{"formula": "HfTiZn2", "sg": "Fm-3m, cubic", "xc": "HSE", "remark": "without LO-TO splitting", "highest optical phonon frequency at Γ [cm⁻¹]": 219}
{"formula": "Ca2Ta2O7", "sg": "Fd-3m", "measured": "a = 10.42 Å (pyrochlore)", "xc": "r²SCAN", "a [angstrom]": 10.43, "crystal density [g/cc]": 6.483, "average nearest-neighbour interatomic distance [angstrom]": 2.051, "smallest first-neighbour distance of oxygen [angstrom]": 1.974, "distance from O to its farthest first-shell neighbor [angstrom]": 2.259}
{"formula": "AgAu2CoIn2", "sg": "P-4m2, tetragonal", "xc": "HSE", "remark": "not the ground state", "average volume per atom [Å³/atom]": 21.4}
{"formula": "AsB3N2", "sg": "I-4m2, tetragonal", "case": "+2.25% uniaxial strain parallel to [110]", "xc": "r²SCAN", "average lateral strain [%]": -0.387}
{"formula": "KInGe2O6", "sg": "C2/c", "xc": "HSE", "E_f [eV per atom]": -1.77}
{"formula": "AlGa5N6", "sg": "Cmmm, orthorhombic", "case": "-2% (001) biaxial strain", "xc": "GFN1-xTB (tight binding)", "strain energy per atom [meV per atom]": 6.900, "mean biaxial stress (tension positive) [GPa]": -5.266}
{"formula": "SnV", "sg": "P213, cubic", "xc": "vdW-DF3-opt2", "average volume per atom [Å³/atom]": 17.6}
{"formula": "AsCaK", "sg": "P4/nmm, tetragonal", "xc": "GGA-PBEsol", "electron effective mass m* [m_e]": 0.24}
{"formula": "B2Ir2La", "sg": "Fddd, orthorhombic", "xc": "HISS", "DOS within ~0.2 eV of EF [states/eV per atom]": 0.310}
{"formula": "C6Si5Sn", "sg": "C222, orthorhombic", "xc": "GGA-PBEsol", "hole effective mass mh* harmonically averaged over directions [m_e]": 0.505, "G_Hill [GPa]": 161.1, "Young's modulus (Voigt–Reuss–Hill average) [GPa]": 382.8, "isotropic Poisson ratio (VRH)": 0.188, "Vickers hardness predicted by an empirical model [GPa]": 24.33}
{"formula": "AsN4O4Sb3", "sg": "P1, triclinic", "xc": "GGA-PBEsol", "total (electronic + ionic) dielectric constant": 8.2}
{"formula": "cubic AlAs", "case": "under biaxial strain of +1.5% in the (001) plane, other dimensions fixed", "measured": "unstrained AlAs (zinc blende, F-43m): smallest direct gap 2.9 eV (photoresponse of surface barrier contact)", "xc": "HSE", "calculated direct gap Eg,dir [eV]": 2.578}
{"formula": "MgMn4Se2Te3", "sg": "I-4m2, tetragonal", "xc": "HISS", "magnetization M [Bohr magnetons per atom]": 2.00}
{"formula": "KTaF6", "sg": "R-3m", "xc": "LDA", "average volume per atom [Å³/atom]": 13.7}
{"formula": "AsF6K", "sg": "R-3, rhombohedral", "case": "+1.5% uniaxial strain parallel to [0001]", "xc": "r²SCAN", "total (electronic + ionic) dielectric constant": 5.3}
{"formula": "AuCu2In2", "sg": "P3m1, trigonal", "xc": "HSE", "calculated band gap [eV]": 0.00}